Computed values

According to HSE06@PBE, SnSiO4 (space group P2, #3) has a calculated smallest direct gap of 4.116 eV.
According to DFT-r2SCAN, WMoPt2 intermetallic (space group Pm, #6) (under uniaxial strain of +4.5% in the [001] direction) has a longest distance from W to its first shell of neighbours of 3.033 Å and a mean transverse strain of -1.433 %.
According to DFT-r2SCAN, IrCo2NiAl4 (space group P4/mmm) has a density of states within about 0.2 eV of the Fermi level of 0.323 states/eV per atom, a spin polarisation near the Fermi level of 37.79 % and a largest spin moment on one atom of 0.696 μB.
According to PET-MAD-S 1.6 (machine-learned potential), divanadium nitride (space group I41/amd, #141) has an elastic constant C44 of 100.4 GPa.
At the mBJ level, the calcium nickel tungsten oxide Ca2NiWO6 (space group I4/m, #87) shows a largest spin moment on one atom of 1.788 μB. Measurements on Ca2NiWO6 (P21/c) find an ordered moment of 1.94 μB (for Ni, at 10 K, by neutron diffraction, on a powder).
At the DFT-PBE level, nickel (space group Fd-3m, #227) shows a density of 8.492 g/cm³, a mean distance to the nearest neighbour of 2.433 Å, a lattice constant a of 6.506 Å and a mean distance from the Ni site to its first shell of neighbours of 2.544 Å. Experimentally, Ni (Fm-3m) has a density of 8890 kg/m³ (298 K, 99.6% pure).
According to PBEsol+D3(BJ), Ag2CuBi intermetallic (space group P3m1, #156) (P = 2.5 GPa) (remark: doubtful: the k-mesh, or the interpolation on it, may be too coarse) has a density of states within about 0.2 eV of the Fermi level of 0.344 states/eV per atom and a mean Fermi velocity of 8.640 10⁵ m/s.
According to PET-OMat-S (machine-learned potential), CdMgHg2STe3 (space group Aem2, #39) has a shear modulus (Hill average) of 13.29 GPa, a Young's modulus (Hill average) of 35.54 GPa, a highest zone-centre vibration of the computed cell of 319.7 cm⁻¹, an energy relative to the Pm order of -0.129 meV/atom, a Poisson's ratio (Hill average) of 0.337 and a longitudinal speed of sound in a polycrystal of 3.017 km/s.
According to DFT-PBEsol, the molybdenum cobalt nickel silicide Mo2Co2NiSi4 (space group P3m1, #156) has a lattice constant a of 3.746 Å, a lattice constant c of 9.959 Å, a density of 6.596 g/cm³ and a mean distance to the nearest neighbour of 2.314 Å.
According to DFT-PBE, the cobalt aluminum carbide Co3Al2C (space group P4332, #212) has a lattice constant a of 6.289 Å.
According to DFT (LDA), VReTe4 (space group P-6m2) (at 0.5 GPa) has a calculated band gap of 0.00 eV.
At the DFT-PBE level, the cadmium mercury zinc telluride Cd2Hg2ZnTe5 (space group R3m, #160) ((0001)-plane biaxial strain: +1.5%) shows a lattice constant a of 4.700 Å, a lattice constant c of 56.16 Å, a density of 6.165 g/cm³, a mean distance to the nearest neighbour of 2.827 Å, a shortest distance from Cd to its first shell of neighbours of 2.867 Å and a longest distance from Cd to its first shell of neighbours of 2.876 Å.
According to PET-OMat-S (machine-learned potential), HfNb2TiC4 (space group R3m) has a formation energy of -0.74 eV/atom.
At the mBJ level, SnSiS4 (space group I-4) shows a calculated smallest direct gap of 2.977 eV.
According to PET-MAD-S 1.6 (machine-learned potential), TaNbCN (space group P3m1, #156) ((0001)-plane biaxial strain: -2.4%) has a volume of 10.5 Å³/atom.
At the PET-OMat-S (machine-learned potential) level, CuPt-ordered InGaSb2 ((0001)-plane biaxial strain: -1%) (remark: without LO-TO splitting) shows a highest zone-center phonon frequency of 195 cm-1.
At the DFT-PBEsol level, the calcium zinc oxide CaZnO2 (space group P-4m2, #115) ((001)-plane biaxial strain: -1.5%) shows a lattice constant a of 3.762 Å, a lattice constant c of 3.711 Å, a density of 4.346 g/cm³, a mean distance to the nearest neighbour of 2.053 Å, a shortest distance from O to its first shell of neighbours of 1.997 Å and a longest distance from O to its first shell of neighbours of 2.224 Å.
According to DFT-HSE06, ScIn3N4 (space group P3m1) (-1.6% biaxial strain in the (0001) plane) has a calculated band gap of 1.60 eV.
According to DFT-PBE, Mn2FeCo intermetallic (space group Pmm2, #25) (under uniaxial strain of -2% in the [001] direction) (remark: doubtful) has a lattice constant a of 2.486 Å, a lattice constant b of 3.936 Å, a lattice constant c of 4.217 Å, a density of 9.042 g/cm³, a mean distance to the nearest neighbour of 2.418 Å and a shortest distance from Mn to its first shell of neighbours of 2.415 Å.
According to PET-OMAD-S (machine-learned potential), the tin silicide SnSi5 (space group P-3m1, #164) has a lowest optical phonon at the zone centre (negative if imaginary) of 38.26 cm⁻¹.
At the DFT-r2SCAN level, NaAg2PS4 (space group P-421m, #113) (remark: doubtful: it includes the strain energy of another functional's geometry) shows a formation energy of -0.47 eV/atom.
At the SevenNet-0 (machine-learned potential) level, pyrochlore yttrium hafnate (under uniaxial strain of -2% in the [001] direction) shows an energy relative to the unstrained cell of 4.245 meV/atom and a uniaxial stress, positive in tension of -5.095 GPa.
At the DFT-PBEsol level, the niobium sulfide Nb2S5 (space group Pbam, #55) (P = 7.5 GPa) shows a density of 4.255 g/cm³, a mean distance to the nearest neighbour of 2.338 Å and a shortest distance from Nb to another atom of 2.322 Å.
According to DFT-r2SCAN, Au8S (space group F-43m) (at 4 GPa) has a density of states within about 0.2 eV of the Fermi level of 0.111 states/eV per atom.
According to PET-OMat-S (machine-learned potential), the indium aluminum nitride InAl3N4 (space group P3m1, #156) (under uniaxial strain of -1.2% in the [0001] direction) has an energy relative to the unstrained cell of 1.688 meV/atom and a uniaxial stress, positive in tension of -3.593 GPa.
At the GFN1-xTB (tight binding) level, the indium gallium aluminum phosphide InGa4AlP6 (space group R3, #146) ((0001)-plane biaxial strain: +1%) shows a volume of 23.0 Å³/atom.
At the rev-vdW-DF2 level, the zinc tin sulfide ZnSnS2 (space group P-6m2, #187) (P = 1 GPa) shows a change in volume of -4.776 %.
According to GFN1-xTB (tight binding), zinc-blende boron nitride ((111)-plane biaxial strain: +1.5%) has a volume of 6.0 Å³/atom. Measurements on unstrained BN (F-43m) find a volume of 5.91 Å³/atom (diffraction).
According to DFT-r2SCAN, Si8Ge3C3Sn2 (space group P3m1, #156) (under uniaxial strain of -1% in the [0001] direction) has a density of states within about 0.4 eV of the Fermi level of 0.158 states/eV per atom, an energy relative to the unstrained cell of 1.239 meV/atom and a uniaxial stress, positive in tension of -2.216 GPa.
At the r2SCAN+rVV10 level, an atomically thin sheet of GeSb2SeTe3 (uniaxial Δa/a_0 = -1%, with a the shortest lattice vector) (remark: doubtful) shows an electron affinity of 5.24 eV.
At the DFT (LDA) level, Pt4SSe5Te2 (space group P3m1, #156) shows a density of states within about 0.4 eV of the Fermi level of 0.312 states/eV per atom.
At the SevenNet-l3i5 (machine-learned potential) level, NaAlGa intermetallic (space group P4/nmm, #129) shows a volume of 22.2 Å³/atom.